crystal  symmetry  system  observed  theory  cell volume per atom [Å3/atom]
tetragonal ZrTiN₂  P4/mmm, tetragonal  3 GPa  -  DFT-PBE  10.9
hexagonal Co₂Al₅  P6₃/mmc, hexagonal  -  volume = 13.67 Å³/atom (diffraction)  PET-MAD-S 1.6 (machine-learned potential)  13.5
rhombohedral CdHgTe₂  R3m, rhombohedral  -  -  DFT-PBEsol  34.2
YCu  Pm-3m  -  -  WC  20.1
hexagonal ScNi₅  P6/mmm, hexagonal  (101̄0) biaxial strain, ε = +1.2%  unstrained ScNi5 (P6/mmm): volume = 12.34 Å³/atom (diffraction)  DFT-PBE  13.1
trigonal WHf₂SiO₈  P3m1, trigonal  8 GPa  -  DFT-PBEsol  23.5
tetragonal TiW₃Co₈  P4̄m2, tetragonal  -  -  MACE-MPA-0 (machine-learned potential)  12.1
monoclinic ZrVS₂Se₂  Pm, monoclinic  -  -  PBE+D3(BJ)  20.1
Nb5WC3B3  P3m1  at 7.5 GPa  -  PET-MAD-S 1.6 (machine-learned potential)  11.4
monoclinic Sc₄InN₅  C2/m, monoclinic  -  -  DFT-PBE  11.8
trigonal Pt₄S₃Se₅  P3m1, trigonal  -  -  optB88-vdW  20.8
Au2As  Fd-3m  -  -  DFT-PBEsol  18.8
rock-salt lead telluride  Fm3̄m, cubic  uniaxial [001] strain of -1%  unstrained PbTe (Fm-3m): volume = 33.36 Å³/atom (120 K, diffraction)  optB88-vdW  36.5
monoclinic GeSi₃O₈  C2, monoclinic  uniaxial [010] strain of -1.2%  -  AM05  13.5
cubic PbGe  F4̄3m, cubic  -  -  PET-OMat-S (machine-learned potential)  33.5
bcc tantalum  -  -  volume = 18.06 Å³/atom (diffraction)  DFT-PBE  18.3
rock-salt LaP  Fm-3m  -  volume = 27.34 Å³/atom (diffraction)  AM05  26.8
CdPSe3  R-3  -2% biaxial strain in the (0001) plane  -  r²SCAN+D3(BJ)  24.0
orthorhombic NbTa  Cmmm, orthorhombic  -  -  LAK  19.1
monoclinic TaRuO₄  P2₁/c, monoclinic  -  -  DFT-PBE  10.4
La2SnN2S2  P-6m2  -  -  PET-MAD-S 1.6 (machine-learned potential)  20.5
B2Al4AsPSb4  P3m1  -  -  DFT-PBE  23.6
cubic NdNi₃C  Pm3̄m, cubic  -  -  DFT-PBEsol  12.5
Ti12Zn2TlSn  P-6m2  -  -  DFT-PBEsol  16.7